* trigonal Nb1 O6 Ta2 (#164), +2.4% biaxial strain in the (0001) plane: DFT (PBE) unit-cell parameter a 3.714 Å, unit-cell parameter c 7.945 Å, density ρ 9.638 g cm⁻³, average nearest-neighbor distance 2.094 Å, shortest bond length from Ta to its first coordination sphere 2.018 Å, d<sub>max</sub> from Ta to its first coordination shell 2.250 Å
* hexagonal ordered W<sub>0.375</sub>Mo<sub>0.625</sub>N (#187), at 2 GPa: r2SCAN+rVV10 N(E) within ~0.4 eV of E<sub>F</sub> 0.361 states/eV per atom
* NaTaSe3 (R3c): DFT-LDA formation energy per atom -0.7 eV atom⁻¹
* Bi2 S4 Zn1, 2D form: HSEsol calculated energy band gap 1.8 eV
* Cs6AuCuO2 (P-6m2): DFT (PBEsol) formation energy per atom -0.6 eV atom⁻¹
* tetragonal Se5 W1 Zr1 (#107), at 6 GPa: rSCAN (remark: doubtful) N(E) within ~0.2 eV of E<sub>F</sub> 0.497 states/eV per atom
* tetragonal ordered Mg<sub>0.5</sub>Cd<sub>0.25</sub>Zn<sub>0.25</sub>S (#121), +2.4% biaxial strain in the (001) plane, other dimensions held: DFT (PBE) energy relative to the unstrained structure 9.360 meV per atom, ⟨σ<sub>∥</sub>⟩ (tension positive) 2.754 GPa
* Cu2BiS3 (P21/c), +1.5% uniaxial strain along [100]: PET-OMat-S (machine-learned potential) cell volume per atom 22 A^3/atom
* β-GaAlO3 (C2/m): DFT (PBE) calculated energy band gap 3.0 eV [lab value: GaAlO3 (alloy, R-3c): band gap = 6.45 eV (film, XPS energy-loss onset)]
* tetragonal Hf1 Si2 Ta1 (#123): DFT (PBEsol) cell volume per atom 18 A^3/atom
* trigonal Pb1 Pd1 Pt1 Sb1 (#156): revTPSS (remark: doubtful: it includes the strain energy of another functional's geometry) formation energy per atom -0.3 eV atom⁻¹
* anti-CdI2-type Ti2O (P-3m1): LAK N(E) within ~0.2 eV of E<sub>F</sub> 0.321 states/eV per atom, average band velocity magnitude at E<sub>F</sub> 4.162 10⁵ m/s
* hexagonal Mn1 Te1 (#194), +0.75% shear strain between [0001] and [1-100]: rSCAN magnetic moment 0.0 Bohr magnetons per atom
* tetragonal Mg1 Sr1 Te2 (#123): AM05 G<sub>H</sub> 22.97 GPa, VRH-averaged elastic modulus E 57.40 GPa, second-order elastic constant C<sub>11</sub> 68.35 GPa, second-order elastic constant C<sub>12</sub> 31.31 GPa, second-order elastic constant C<sub>13</sub> 14.87 GPa, second-order elastic constant C<sub>33</sub> 85.07 GPa
* monoclinic ordered Sn<sub>0.25</sub>Ge<sub>0.75</sub>Te (#8), +2.4% biaxial strain in the (001) plane, other dimensions held: DFT (PBEsol) calculated energy band gap 0.4 eV
* rhombohedral Cu1 Ga1 In1 O4 (#160): DFT (PBE) N(E) within ~0.2 eV of E<sub>F</sub> 0.293 states/eV per atom, degree of spin polarisation around E<sub>F</sub> -88.66 %, largest atomic spin magnetic moment 0.624 Bohr magnetons